Calculated properties

We ran revPBE on VTaC2 (space group P-6) and found that its cell volume per atom is 11 Å^3/atom.
When monoclinic GaAlSbAs (space group Cm) is calculated with DFT-PBE, the cell volume per atom is 27 Å^3/atom.
When alpha-zinc dichloride is calculated with PET-OMat-S (machine-learned potential), the cell volume per atom is 29 Å^3/atom. Experimentally, ZnCl2 (P21/c) has a volume of 25.33 Å³/atom (diffraction).
We ran SevenNet-l3i5 (machine-learned potential) on rhombohedral In2Ga2Sb3P (space group R3m) and found that its cell volume per atom is 31 Å^3/atom.
We ran DFT-PBEsol on monoclinic Ti2MoWGe4Si4 (space group C2) and found that its cell volume per atom is 14 Å^3/atom.
When O3-sodium cobalt oxide (space group R-3m) is calculated with MACE-MPA-0 (machine-learned potential), the cell volume per atom is 10 Å^3/atom.
When triclinic Nb8As5P3 (space group P1) is calculated with DFT-PBE, the cell volume per atom is 17 Å^3/atom.
When hexagonal gadolinium(III) oxide is calculated with DFT-PBE, the cell volume per atom is 14 Å^3/atom. Experiment gives Gd2O3 (Ia-3) a volume of 15.80 Å³/atom (293 K, diffraction).
When trigonal Pt2Ni2GeSi (space group P3m1) is calculated with SevenNet-l3i5 (machine-learned potential), the cell volume per atom is 14 Å^3/atom.
When rhombohedral Al4PAs2Sb (space group R3m) is calculated with MACE-MPA-0 (machine-learned potential), the cell volume per atom is 24 Å^3/atom.
When triclinic SnSi3SSe7 (space group P1) is calculated with PET-MAD-S 1.6 (machine-learned potential), the cell volume per atom is 27 Å^3/atom.
When chalcopyrite copper gallium selenide is calculated with DFT-r2SCAN, the cell volume per atom is 22 Å^3/atom. As measured, CuGaSe2 (I-42d) has a volume of 21.76 Å³/atom (293 K, diffraction).
When In4AlSb5 (space group Cm) is calculated with DFT-PBE, the cell volume per atom is 35 Å^3/atom.
When Rb2Sn2O3 (space group R-3m) is calculated with SCAN, the cell volume per atom is 23 Å^3/atom. In the lab, Rb2Sn2O3 (R-3m) shows a volume of 23.07 Å³/atom (diffraction).
When orthorhombic iron nickel boride Fe3NiB2 (space group Fmm2) is calculated with DFT-PBEsol, the cell volume per atom is 9 Å^3/atom.
When orthorhombic intermetallic TiPtNiAl3 (space group Amm2) is calculated with DFT-PBEsol, the cell volume per atom is 14 Å^3/atom.
When B2 ScAg is calculated with DFT (LDA), the cell volume per atom is 19 Å^3/atom. Experiment gives ScAg (Pm-3m) a volume of 19.86 Å³/atom (diffraction).
We ran LAK on Ga2PN (space group P-4m2) and found that its cell volume per atom is 16 Å^3/atom.
When monoclinic tin lead telluride Sn2PbTe3 (space group C2/m) is calculated with DFT-r2SCAN, the cell volume per atom is 33 Å^3/atom.
We ran DFT-r2SCAN on monoclinic tantalum niobium vanadium carbide Ta3Nb4VC8 (space group Cm) and found that its cell volume per atom is 11 Å^3/atom.
When trigonal titanium molybdenum nitride TiMoN2 (space group P-3m1) is calculated with DFT-PBEsol, the cell volume per atom is 10 Å^3/atom.
We ran DFT-PBEsol on LaYNb2O8 (space group C2) and found that its cell volume per atom is 13 Å^3/atom.
We ran PET-MAD-S 1.6 (machine-learned potential) on orthorhombic hafnium zirconium niobium nitride HfZrNb2N4 (space group Pmm2) and found that its cell volume per atom is 11 Å^3/atom.
When orthorhombic tin(II) selenide (space group Pnma) is calculated with rVV10, the cell volume per atom is 29 Å^3/atom. As measured, SnSe (Fm-3m) has a volume of 27.27 Å³/atom (diffraction).
We ran PET-OMat-S (machine-learned potential) on cubic titanium monocarbide and found that its cell volume per atom is 10 Å^3/atom. Experiment gives TiC (Fm-3m) a volume of 10.13 Å³/atom (diffraction).
We ran PET-MAD-S 1.6 (machine-learned potential) on trigonal CoSi2 (cobalt disilicide) (space group P-3m1) and found that its cell volume per atom is 12 Å^3/atom. When CoSi2 (Fm-3m) is measured, the volume is 12.87 Å³/atom (diffraction).
We ran DFT (LDA) on NbW2CN2 (space group P-6m2) and found that its cell volume per atom is 10 Å^3/atom.
When tetragonal hafnium titanium zirconium oxide Hf2TiZrO8 (space group P-42m) is calculated with SevenNet-l3i5 (machine-learned potential), the cell volume per atom is 11 Å^3/atom.
We ran MACE-MPA-0+D3(BJ) (machine-learned potential) on trigonal CaH2O2 (space group P-3m1) and found that its cell volume per atom is 11 Å^3/atom. When it is measured, the volume is 11.04 Å³/atom (diffraction).
When trigonal lanthanum titanium tantalum oxide LaTiTaO6 (space group P312) is calculated with DFT-PBE, the cell volume per atom is 14 Å^3/atom.
We ran MACE-MPA-0 (machine-learned potential) on orthorhombic HfZr2GeO8 (space group Pmmm) and found that its cell volume per atom is 12 Å^3/atom.
When orthorhombic intermetallic MgZrNi2In (space group Cmmm) is calculated with DFT-PBEsol, the cell volume per atom is 16 Å^3/atom.